LDA gives Mg₂Cd₂CoCu₃ in P4/mmm, #123 ((2,2) superlattice) (remark: doubtful) a v_t (polycrystal) of 2.134 km/s and an elastic-constant Debye temperature T_D of 295.2 K.
As measured, UCuP2 (I4/mmm) has a saturation moment per atom of 0.245 μB (single crystal, magnetisation). r2SCAN predicts that UCuP₂ in P4/nmm, #129 has a net spin moment of 0.61 μ_B/atom.
PBEsol predicts that TaMnO₂F₄ in P4/mmm, #123 ((2,2) superlattice) (remark: not the ground state) has a reflectance R at λ = 589 nm of 11.68 %, a refractive index n (λ = 589 nm) of 1.858, an extinction coefficient at 589 nm of 0.497, a refractive index n (λ = 193 nm) of 1.266 and an extinction coefficient at 193 nm of 0.670.
HSE12 gives Ta2Mo2CoIrRh2 in Pmmm (2 + 2 superlattice) a volume per atom of 14.5 Å³ per atom.
r2SCAN predicts that YGe₂ in I4₁/amd, #141 has an E_form of -0.58 eV per atom.
PBEsol gives Gd₃GaO in Pm3̄m, #221 a lattice parameter along the a axis of 4.699 Å, a ρ_calc of 8.920 g/cm³, a mean nearest-neighbour distance of 2.544 Å and a Ga–neighbour distance averaged over the 12 closest atoms of 3.323 Å.
PBEsol gives IrRh₂Ga₃ in P4/mmm, #123 a theoretical band gap E_g of 0.00 eV.
AM05 predicts that ScHfN₂ in P4/mmm, #123 has a density of states within about 0.4 eV of the Fermi energy of 0.215 states/eV per atom.
EAM (force field) gives FeCoNi₂ in P4/mmm, #123 an elastic stiffness coefficient c44 of 109.9 GPa, a highest phonon frequency at q = 0 for the cell used in the calculation of 311.1 cm⁻¹, a ν_H of 0.325, a polycrystalline P-wave velocity of 5.329 km/s, a v_t (polycrystal) of 2.713 km/s and an elastic-constant Debye temperature T_D of 405.2 K.
HSE06 gives MgZnPd₆Cu₄ in P3̄m1, #164 ((1,1) superlattice) a theoretical band gap E_g of 0.00 eV.
r2SCAN predicts that Gd₂VAsO₈ in Pmma, #51 ((2,2) superlattice) has a volume per atom of 13.7 Å³ per atom.
rSCAN predicts that CsNaZn₂As₂ in P4mm, #99 (remark: doubtful: it includes the strain energy of another functional's geometry) has an E_form of -0.49 eV per atom.